Calculated properties

Compound  Symmetry  System  experimental value  Method  Remark  Result
Co2SiO4  I-42m  -  Co2SiO4 (olivine, Pnma): formation enthalpy -1406.7 kJ/mol (298.15 K)  DFT (LDA)  -  heat of formation -1.69 eV atom⁻¹
PbSrTi2O6  P4mm  -  -  DFT-PBEsol  -  softest optical mode frequency at q = 0 (negative if unstable) -67.83 cm^-1
FeCl2  -  ultrathin sheet  -  revPBE  -  work function 5.22 eV
YVO3  Imma  -  -  CHGNet 0.3.0 (machine-learned potential)  -  bulk modulus B 144 GPa
CoCuAl2  P3m1  -  -  EAM (force field)  doubtful: it relaxed to a cell whose proportions differ from the given one's by over 8%  softest optical mode frequency at q = 0 (negative if unstable) 28.43 cm^-1
Cu7In3  C2  +2% uniaxial strain along [010]  -  rSCAN  -  electronic density of states near the Fermi level (within about 0.2 eV) 0.260 states/eV per atom
CoNi2Cu2  I4/mmm  -  -  MACE-MPA-0 (machine-learned potential)  -  average volume per atom 11.4 Å³/atom
orthorhombic CaBr2  -  -  -  DFT-PBEsol  -  softest optical mode frequency at q = 0 (negative if unstable) 36.24 cm^-1; average ε∞ 3.316; mean long-wavelength refractive index 1.821
HfZrMo2N4  Pmm2  -2% (001) biaxial strain  -  SevenNet-0 (machine-learned potential)  -  average volume per atom 10.9 Å³/atom
AgCuO2  C2/m  -1% (001) biaxial strain  -  PBE+rVV10L  -  theoretical bandgap energy 0.00 eV
MnPtS2  C2/m  -  -  TPSS  -  largest atomic spin magnetic moment 4.183 Bohr magnetons
W2MoO6  P3m1  -  -  rVV10  -  single-crystal elastic constant C33 66.31 GPa; single-crystal elastic constant C44 13.59 GPa; isotropic Poisson ratio (VRH) 0.266
CeNi2Ga2  I4/mmm  -  -  DFT-PBEsol  -  D_calc 8.077 g/cm3; average nearest-neighbour interatomic distance 2.513 Å; unit-cell edge length a 4.133 Å; lattice constant c 9.556 Å; ⟨dNN⟩ (Ga site, 5-fold coordination) 2.388 Å
Ga4TeSe2S  P3m1  -  -  PBE+D3(BJ)  -  unit-cell edge length a 3.813 Å; lattice constant c 15.90 Å; D_calc 4.949 g/cm3; average nearest-neighbour interatomic distance 2.467 Å
FeNiTe2  P-3m1  -  -  DFT-PBE  -  electronic density of states near the Fermi level (within about 0.2 eV) 0.940 states/eV per atom; Fermi-surface average of vF 3.037 10⁵ m/s
w-BN  -  +3% (0001) biaxial strain  BN (hexagonal layered, P63/mmc): smallest direct gap 6.36 eV (film, 300 K, photocurrent excitation spectroscopy)  DFT (r2SCAN)  -  theoretical direct gap Eg,dir 8.425 eV